Formula & Space group & Case & Theory & Remark & Result & measured \\
\hline
VTi5C6 & C2/m & - & SCAN & - & density of states within about 0.4 eV of the Fermi energy 0.240 states/eV per atom & - \\
Ge2SnS3Se3 & P3m1 & - & r²SCAN+rVV10 & - & mass per unit volume 4.898 g cm⁻³; mean nearest-neighbour distance 2.534 Å; unit-cell parameter a 3.589 Å; c-axis lattice parameter 18.15 Å; mean bond length between the Ge site and its 6 nearest neighbours 2.532 Å & - \\
C5FeSe5 & C2/c & +2% biaxial strain in the (100) plane & DFT-LDA & - & hole eff. mass (directional harmonic avg.) 1.200 m0 & - \\
BiTlF6 & Fm-3m & uniaxial [001] strain of +2.4% & DFT (PBEsol) & - & mean atomic volume 22 Å³/atom & - \\
ruthenium tetraoxide & C2/c & - & r²SCAN+D3(BJ) & - & unit-cell parameter a 9.142 Å; b-axis lattice constant 4.307 Å; c-axis lattice parameter 8.270 Å; mass per unit volume 3.767 g cm⁻³; angle between the a and c axes of the conventional cell 116.7 ° & density 3.29 g/cm³ (monoclinic, relative density) \\
Li2Sc2SiS6 & Cc & - & DFT (PBEsol) & - & Hill shear modulus 12.33 GPa; E_VRH 32.70 GPa; Voigt-Reuss-Hill Poisson ratio ν_VRH 0.326; longitudinal sound velocity vl (polycrystalline) 4.526 km s⁻¹; transverse wave speed cT in a polycrystalline solid 2.301 km s⁻¹ & - \\
Ca2Ni4AgSb3 & P-4m2 & - & HISS+SOC & - & computed E_gap 0.0 eV & - \\
Mo2As3 & C2/m & under biaxial strain of -1.6% in the (001) plane & DFT (PBEsol) & - & density of states within about 0.2 eV of the Fermi energy 0.402 states/eV per atom; E_strain 7.978 meV per atom; average in-plane stress (tensile positive) -4.866 GPa & - \\
ordered Ga1.5Al1.5P2N & P3m1 & - & PBE0 & - & mean atomic volume 17 Å³/atom & - \\
Sc5P4S & I4/mmm & at 9 GPa & DFT (r2SCAN) & - & density of states within about 0.2 eV of the Fermi energy 0.182 states/eV per atom & - \\
InPd6Te & P4/mmm & - & PET-OMat-S (machine-learned potential) & - & bulk modulus 138 GPa & - \\
VMo2Mn6Si3 & C2/m & - & HISS & - & mean atomic volume 11 Å³/atom & - \\
chromium thiobromide & Pmmn & - & rev-vdW-DF2 & - & net magnetization 1.0 Bohr magnetons per atom & saturation moment per atom 0.9167 μB (orthorhombic layered van der Waals, single crystal, in a saturating field, magnetization) \\
Zr3Ti3CN2 & P31m & - & DFT (r2SCAN) & - & density of states within about 0.2 eV of the Fermi energy 0.642 states/eV per atom; spin polarization ratio near the Fermi energy 14.90 %; largest local spin magnetic moment μ_spin 0.198 μB & - \\
Lu2Al3P3S3 & Pmm2 & - & DFT (PBEsol) & - & mean atomic volume 24 Å³/atom & - \\
CaMg3Hf4Co6 & Pm & - & HISS & - & computed E_gap 0.0 eV & - \\
C10H8As3O6V & C2 & - & rVV10 & - & formation energy -0.3 eV per atom & - \\
MnPd3Co3Pt & P4mm & - & PBEsol+DMFT & - & largest lasting magnetic moment of any d shell in the paramagnetic regime 3.831 μB; instantaneous d-shell moment (maximum over sites) 3.951 μB & - \\
Mn4AgC2As & P-6m2 & - & HISS & - & spin polarization ratio near the Fermi energy 6.48 %; largest local spin magnetic moment μ_spin 4.098 μB & - \\
TlRhCrO6 & P312 & - & SevenNet-0 (machine-learned potential) & - & elastic stiffness constant C11 147.0 GPa; elastic stiffness constant C12 117.4 GPa; elastic stiffness constant C13 54.79 GPa; elastic stiffness constant C33 69.08 GPa; elastic stiffness constant C44 3.01 GPa & - \\
CoPtCu5 & R3m & under biaxial strain of -1.2% in the (0001) plane & DFT (r2SCAN) & - & unit-cell parameter a 2.560 Å; c-axis lattice parameter 44.36 Å; mass per unit volume 11.31 g cm⁻³; mean nearest-neighbour distance 2.530 Å; min. Co–1NN distance 2.543 Å; distance from cobalt to the furthest atom in its first coordination sphere 2.560 Å & - \\
AgAuIn4 & Amm2 & - & hybrid DFT (HSE06) & - & computed E_gap 0.0 eV & - \\
CuSbAs2 & I-42d & - & hybrid DFT (HSE06) & - & computed E_gap 0.0 eV & - \\
Mg2CdS2Te & Cmc21 & - & PET-OMat-S (machine-learned potential) & - & bulk modulus 47 GPa & - \\
ZrCo4Cu & F-43m & all spins aligned parallel & HSE12s & - & density of states within about 0.2 eV of the Fermi energy 0.299 states/eV per atom; spin polarization ratio near the Fermi energy 16.68 %; largest local spin magnetic moment μ_spin 2.061 μB & - \\
K2BaMnV2O8 & P-3m1 & -1% biaxial strain in the (11-20) plane & DFT (r2SCAN) & - & strain component in the direction normal to (11-20) 0.707 % & - \\
Mg2CdZnO4 & Pm & - & WC & doubtful: it includes the strain energy of another functional's geometry & formation energy -1.9 eV per atom & - \\
BaCu2O2 & I41/amd & - & DFT (r2SCAN) & - & unit-cell parameter a 5.726 Å; mass per unit volume 5.970 g cm⁻³; mean nearest-neighbour distance 1.992 Å; distance from barium to the furthest atom in its first coordination sphere 2.865 Å & a = 5.722, c = 10.064 Å (diffraction) \\
Ba3Pb2Nb4O15 & P3m1 & - & DFT (PBEsol) & doubtful & hole eff. mass (directional harmonic avg.) 1.979 m0 & - \\
MgPb5Se6 & R32 & - & MGGAC & - & median photon energy of the optical transitions 4.152 eV & - \\
Sb4GaN4As & I-4m2 & - & DFT (PBEsol) & - & 589 nm reflectivity 56.43 %; refractive index at 589 nm 2.435; k (589 nm) 3.249; refractive index at 193 nm 1.720; k (193 nm) 2.009 & - \\
CoNi & Pmma & at 10 GPa & DFT (PBEsol) & - & distance from cobalt to the furthest atom in its first coordination sphere 2.437 Å; dilatation ΔV/V -3.820 % & - \\